Mn2CoGe (space group F-43m), +1.5% uniaxial strain along [001] by CHGNet 0.3.0 (machine-learned potential) => V/N 11.9 Å³ per atom
tetragonal ordered HfGeSe0.5S0.5 (space group P4mm) by PET-OMAD-S (machine-learned potential) => V/N 17.6 Å³ per atom
tetragonal Ti3Mo2Al (space group P4/mmm) by HSE => V/N 15.9 Å³ per atom
AgInTe2 (space group I-42d), +2.25% uniaxial strain along [110] by PET-MAD-S 1.6 (machine-learned potential) => V/N 34.3 Å³ per atom; vs measured: unstrained AgInTe2 (I-42d): volume 33.02 Å³/atom (diffraction)
orthorhombic ordered Zn0.25Hg0.75Se (space group Amm2) by vdW-DF3-opt2 => V/N 29.5 Å³ per atom
tetragonal Mg2YIr2 (space group I4/mmm) by MS0 => V/N 19.4 Å³ per atom
Ca3SeC3 (space group P-6m2) by HSE => V/N 19.0 Å³ per atom
trigonal ordered PbHg2S0.5Te2.5 (space group P3m1) by r2SCAN+rVV10+SOC => V/N 35.8 Å³ per atom
orthorhombic S (space group Cmcm), at a pressure of 4 GPa by r2SCAN+D3(BJ) => V/N 20.5 Å³ per atom; vs measured: S (Fddd) at ambient pressure: volume 25.52 Å³/atom (diffraction)
CaRh2GeP (space group I4mm) by optB88-vdW => V/N 17.1 Å³ per atom
B8 AlAs, uniaxially strained by +1% along [0001] by AM05 => V/N 18.0 Å³ per atom; vs measured: unstrained AlAs (F-43m): volume 22.67 Å³/atom (diffraction)
trigonal CdO (space group P3m1) by GGA-PBEsol => V/N 16.1 Å³ per atom; vs measured: CdO (Fm-3m): volume 12.95 Å³/atom (diffraction)
monoclinic AcCuF6 (space group C2/m), at a pressure of 7.5 GPa by GGA-PBEsol => V/N 11.8 Å³ per atom
L12 TiNi3 by EAM (force field) => V/N 12.2 Å³ per atom; vs measured: TiNi3 (P63/mmc): volume 11.67 Å³/atom (diffraction)
SrCaPb2O6 (space group Pmc21) by GGA-PBEsol => V/N 14.2 Å³ per atom
cubic IrPdCuAl (space group F-43m) by SCAN => V/N 13.0 Å³ per atom
trigonal HfNb2Si2C5 (space group P3m1) by r2SCAN+D3(BJ)-ATM => V/N 12.9 Å³ per atom
tetragonal ZnIn2Se4 (space group P-42m), -1% equibiaxial strain in (001) by vdW-DF3-opt1 => V/N 26.4 Å³ per atom; vs measured: unstrained ZnIn2Se4 (I-4): volume 26.60 Å³/atom (diffraction)
rhombohedral ordered Hg0.2Zn0.8S0.2Te0.8 (space group R3m) by Stillinger-Weber (force field) => V/N 27.3 Å³ per atom
rhombohedral CdPtF6 (space group R-3) by r²SCAN => V/N 13.8 Å³ per atom; vs measured: volume 13.82 Å³/atom (diffraction)
cubic Mg7Sn (space group Fm-3m) by PET-MAD-S 1.6 (machine-learned potential) => V/N 22.8 Å³ per atom
orthorhombic Sr2PtO4 (space group Imma) by r2SCAN+rVV10 => V/N 15.8 Å³ per atom
hexagonal VS2 (space group P6_3/mmc) by HSE06+D3(BJ) => V/N 16.3 Å³ per atom
rhombohedral Li2SnI6 (space group R-3) by HSE06+D3 => V/N 35.3 Å³ per atom
orthorhombic Ta7Cr (space group Cmmm) by HSE => V/N 17.4 Å³ per atom
orthorhombic CdSnPAs (space group I2_12_12_1) by GGA-PBEsol => V/N 26.5 Å³ per atom
MgZnSn2As4 (space group I-4), -1% biaxial strain in the (100) plane by HSE => V/N 26.2 Å³ per atom
orthorhombic Ti4N3 (space group Cmmm), uniaxially strained by -0.75% along [010] by GFN1-xTB (tight binding) => V/N 10.4 Å³ per atom
tetragonal Hf4V3MoGa4 (space group I-42m) by r²SCAN => V/N 16.8 Å³ per atom
hexagonal ordered Sn0.25Si0.75 (space group P-6m2) by r²SCAN => V/N 23.5 Å³ per atom
cubic NiAu3In8 (space group Pm-3m) by vdW-DF-cx => V/N 22.6 Å³ per atom
MgRh2CuB (space group P4/mmm) by SevenNet-l3i5 (machine-learned potential) => V/N 13.4 Å³ per atom